First-principles data

Sn2Si3C4Ge (R3m) (pressure: 1.5 GPa) was studied in DFT-LDA, where its density of states N(E) averaged over approximately EF ± 0.2 eV equals 0.117 states/eV per atom.
AlBN2 (Pmn21) was studied in r2SCAN meta-GGA, where its longest N bond length in the first coordination shell equals 1.872 Å.
Within GGA-PBEsol, KNaCu2Se2 (P-3m1) is found to have a second-order elastic constant C44 of 16.18 GPa, a polycrystalline Poisson's ratio ν (Hill average) of 0.258, a longitudinal sound speed in the polycrystalline material of 4.095 km/s, a transverse elastic wave velocity in the polycrystal of 2.337 km/s and a Debye temperature from elastic constants of 277.5 K.
Within DFT-LDA, VRuIrGa (F-43m) is found to have an average volume per atom of 13.1 Å³ per atom.
La2Ni2GeSi (P-6m2) was studied in revTPSS, where its density of states N(E) averaged over approximately EF ± 0.2 eV equals 0.936 states/eV per atom.
Measurements on ZrN (Fm-3m) find a plasma energy of 7.66 eV (film, 295 K, Drude-Lorentz fit to published optical spectra). cubic ZrN (under biaxial strain of -1.6% in the (110) plane) was studied in GGA-PBEsol, where its density of states N(E) averaged over approximately EF ± 0.2 eV equals 0.316 states/eV per atom, its ⟨vF⟩ equals 10.38 10⁵ m/s, its direction-averaged ωp equals 8.965 eV, its direction-averaged ρλ equals 6.619 10⁻¹⁶ Ω m², its elastic strain energy equals 9.416 meV atom⁻¹ and its mean in-plane stress (negative in compression) equals -8.556 GPa.
ScIrNiIn (F-43m) was studied in optPBE-vdW, where its lowest q = 0 optical phonon frequency ν_opt (minus sign if imaginary) equals 115.2 cm^-1.
In4AlAs3Sb2 (Cm) was studied in HSEsol+SOC, where its calculated band gap equals 0.20 eV.
Within r2SCAN+D3(BJ), BiSbSeTe2 (P2/m) is found to have an average nearest-neighbor distance around Se (CN = 6) of 3.053 Å.
Cd2SiGeN4 (I-4) was studied in DFT-LDA, where its highest Gamma-point phonon wavenumber of the calculated cell equals 842.3 cm^-1 and its CdGeN2–CdSiN2 mixing energy (I-42d endmembers as reference) equals 4.899 meV atom⁻¹.
LaNi2As2 (P-3m1) (keeping the SrNi2As2 lattice) was studied in GGA-PBEsol, where its electron-phonon resistivity at 300 K equals 22.0 μΩ·cm.
Y2BiSbO8 (Cmmm) was studied in PBE0-1/3, where its calculated band gap equals 3.33 eV.
V3Mo2 (R-3m) was studied in GGA-PBEsol, where its lowest q = 0 optical phonon frequency ν_opt (minus sign if imaginary) equals 207.7 cm^-1.
Within MACE-MPA-0 (machine-learned potential), WPtCu (P4/nmm) (-2% biaxial strain in the (110) plane) is found to have a lowest q = 0 optical phonon frequency ν_opt (minus sign if imaginary) of 41.02 cm^-1.
CaLaPTe (R3m) (keeping the CaLaAsTe lattice) was studied in GGA-PBEsol, where its static dielectric constant κ equals 20.0.
CsNa2H2F (Immm) was studied in SevenNet-0 (machine-learned potential) (remark: doubtful: it relaxed to a cell whose proportions differ from the given one's by over 8%), where its average volume per atom equals 19.1 Å³ per atom.